Calculations on S on the Br site (SBr) in Zn2PBr (P-4m2) (1 in every 8 substituted) with WC yield a calculated widest gap in the density of states around EF of 1.470 eV and a calculated energy of the lowest unoccupied state relative to the highest occupied state of 0.000 eV. Calculations on a neutral Sb monovacancy (VSb) in Ba2AgSbO6 (I4/m) (supercell size: 50 atoms) with DD-r2SCANH (remark: doubtful) yield a calculated widest gap in the density of states around EF of 0.849 eV. Calculations on neutral antisite As on the Ga sublattice (AsGa) (next to 2 As and 2 P) in Ga4NPAs2 (Amm2) (supercell size: 32 atoms) with r2SCANh yield a calculated widest gap in the density of states around EF of 0.760 eV and a calculated energy of the lowest unoccupied state relative to the highest occupied state of 0.760 eV. With HSE06+D3(BJ), we obtain for TiSe2O6 (R3) a calculated widest gap in the density of states around EF of 3.823 eV and a calculated energy of the lowest unoccupied state relative to the highest occupied state of 3.823 eV. With LC-ωPBE, we obtain for pyrite-type lead(IV) oxide (Pa-3) a calculated widest gap in the density of states around EF of 4.381 eV and a calculated energy of the lowest unoccupied state relative to the highest occupied state of 4.381 eV. In experiments on PbO2 (β, P42/mnm), the optical gap is 1.7 eV. Calculations on Se on the Te site (SeTe) in Cs2TeOF4 (Cmcm) (1 in every 4 substituted) with DD-r2SCANH yield a calculated widest gap in the density of states around EF of 8.919 eV and a calculated energy of the lowest unoccupied state relative to the highest occupied state of 8.919 eV. With HSE, we obtain for MgHgZnSe3 (P3m1) a calculated widest gap in the density of states around EF of 1.235 eV and a calculated energy of the lowest unoccupied state relative to the highest occupied state of 1.235 eV. With HSE, we obtain for neutral interstitial In (In_i) in In3Al2NP4 (Cm) (supercell size: 30 atoms) a calculated widest gap in the density of states around EF of 0.418 eV, a calculated energy of the lowest unoccupied state relative to the highest occupied state of 0.418 eV and a net magnetic moment of the simulation cell (spin only) of 1 μB. With HSE, we obtain for Ta on the Ni site (TaNi) in wolframite-type nickel molybdate (1 in every 4 substituted) (remark: not the ground state; doubtful) a calculated widest gap in the density of states around EF of 1.277 eV, a calculated energy of the lowest unoccupied state relative to the highest occupied state of 0.000 eV, a net magnetic moment of the simulation cell (spin only) of 3 μB and a highest spin moment of any atom of 1.682 μB. In experiments on undoped NiMoO4 (P2/c), the band gap is 1.7 eV (polycrystal, 295 K, optical reflectance edge). Calculations on a neutral Ni monovacancy (VNi) in NiTeO4 (Imma) (supercell size: 24 atoms) with SCAN0 (remark: not the ground state) yield a calculated widest gap in the density of states around EF of 3.126 eV, a calculated energy of the lowest unoccupied state relative to the highest occupied state of 3.126 eV, a net magnetic moment of the simulation cell (spin only) of 4 μB and a highest spin moment of any atom of 1.766 μB. With LDA, we obtain for Au substituting for Mg in orthorhombic MgGeN2 (Pna21) (1 in 8) a calculated widest gap in the density of states around EF of 1.508 eV and a calculated energy of the lowest unoccupied state relative to the highest occupied state of 0.000 eV. In experiments on MgGeN2 (Pna21), the band gap is 4.28 eV (film, optical transmittance). Calculations on Zn substituting for Al (site 2 of 2) in Ga3Al4N7 (R-3m) (25% Zn) with r²SCAN (remark: doubtful: the moment doesn't fit the electron count, so bands are partly filled on this k-mesh) yield a calculated widest gap in the density of states around EF of 2.349 eV and a calculated energy of the lowest unoccupied state relative to the highest occupied state of 0.000 eV.